DFT results

MgGeN2 in P3m1 / r2SCAN+D3(BJ) / calculated widest gap near the Fermi level 0.586 eV / calculated gap between filled and empty levels 0.586 eV [experimental value: MgGeN2 (Pna21): band gap 4.28 eV (film, optical transmittance)]
HfCs2Cl6 in Fm-3m, No. 225 / HSE / calculated widest gap near the Fermi level 5.594 eV / calculated gap between filled and empty levels 5.594 eV [experimental value: optical gap 5.6 eV (powder, photoluminescence excitation maximum of the intrinsic 375 nm emission)]
cinnabar-type HgTe, Zn incorporated on the Hg sublattice, 1/12 substitution / HSE06@PBE / calculated widest gap near the Fermi level 1.082 eV / calculated gap between filled and empty levels 1.082 eV [experimental value: undoped HgTe (zincblende, F-43m): band gap 0.0 eV (298 K, zero-gap, direct)]
periclase (MgO), Sb incorporated on the Mg sublattice, 1/16 substitution / GGA-PBEsol / calculated widest gap near the Fermi level 2.979 eV / calculated gap between filled and empty levels 0.000 eV [experimental value: undoped MgO (rocksalt, Fm-3m): band gap 7.77 eV (300 K)]
Mo2S3Se in P3m1, No. 156, As incorporated on the S sublattice (site 1 of 3), 1/12 substitution / PBE+D3(BJ) / calculated widest gap near the Fermi level 0.503 eV / calculated gap between filled and empty levels 0.000 eV [experimental value: Mo2S3Se (alloy, P63/mmc): optical gap 1.79 eV (1 layer, photoluminescence)]
Sn2SiGeO8 in Immm, No. 71 / PBE+D3 / calculated widest gap near the Fermi level 1.139 eV / calculated gap between filled and empty levels 1.139 eV
NaZnAs in P4/nmm, under +2.25% of biaxial strain in the (001) plane / LDA / calculated widest gap near the Fermi level 0.228 eV / calculated gap between filled and empty levels 0.228 eV
Al2Mg3O6 in R3m, No. 160, N incorporated on the O sublattice (site 1 of 6), 16.7% N-doped / r²SCAN / calculated widest gap near the Fermi level 1.725 eV / calculated gap between filled and empty levels 0.000 eV
2H-MoS2 in P63/mmc, neutral S interstitial, under +0.75% of biaxial strain in the (0001) plane, 24-atom cell / HSE06@PBE / calculated widest gap near the Fermi level 0.876 eV / calculated gap between filled and empty levels 0.876 eV
β-Si3N4, Sb incorporated on the Si sublattice, 1/12 substitution / RPBE / calculated widest gap near the Fermi level 1.850 eV / calculated gap between filled and empty levels 0.000 eV [experimental value: undoped Si3N4 (amorphous): band gap 5.0 eV (298 K)]
GaAlIn2O6 in R3, No. 146 / PBE+D3(BJ) / calculated widest gap near the Fermi level 2.002 eV / calculated gap between filled and empty levels 2.002 eV
PbSiC2 in P3m1, No. 156 / HSEsol / calculated widest gap near the Fermi level 1.029 eV / calculated gap between filled and empty levels 1.029 eV